Q: What does PBE+U give for FeZrO3 (R-3)?
A: The max. atomic spin moment m_s is 3.750 μB.

Task: estimate the PBEsol result for O8 Ti3 W1 (C222).
Answer: max. atomic spin moment m_s 0.326 μB

Q: What does r2SCAN give for barium monoferrite (BaFe2S4) (+0.8% (001) biaxial strain)?
A: The max. atomic spin moment m_s is 3.251 μB, the strain energy E_s is 0.566 meV/atom, the mean in-plane normal stress in the tension-positive convention is 0.588 GPa and the directionally averaged hole effective mass (harmonic mean) is 1.763 m_e.

Task: estimate the PBE+U result for HgMnF5 (P21/c).
Answer: max. atomic spin moment m_s 3.840 μB

Q: What does PBE give for O4 Ti1 V1 (P2_1/m)?
A: The max. atomic spin moment m_s is 0.928 μB.

Q: What does PBE give for Ga1 Mo4 S4 Se4 (Cm)?
A: The max. atomic spin moment m_s is 0.253 μB.

Task: estimate the LDA result for Cr1 Cs1 P2 Se7 (C2).
Answer: max. atomic spin moment m_s 2.647 μB

Q: What does LDA give for grattarolaite (Fe3PO7) (remark: not the ground state)?
A: The max. atomic spin moment m_s is 4.152 μB.
In experiments on it, the ordered moment is 4.3 μB (rhombohedral, non-centrosymmetric, powder, for Fe).

Q: What does PBE give for Mg2 Ni9 Y1 (R-3m)?
A: The max. atomic spin moment m_s is 0.250 μB.

Task: estimate the LDA result for Cu9 Eu1 Mg2 (P6_3/mmc).
Answer: max. atomic spin moment m_s 6.466 μB

Task: estimate the PBE+U result for GdScO3 (Pnma).
Answer: max. atomic spin moment m_s 6.840 μB

Q: What does PBE+U give for Na6TiCrO7 (Pc)?
A: The max. atomic spin moment m_s is 1.940 μB.